Calculated properties

We ran AM05 on cubic niobium-tin and found that its enthalpy of formation is -0.2 eV per atom. Experiment gives NbSn0.3333 (alloy, Pm-3n) a formation enthalpy of -21.59 kJ/mol, or -0.1678 eV/atom (298 K, Knudsen effusion mass spectrometry at high temperature).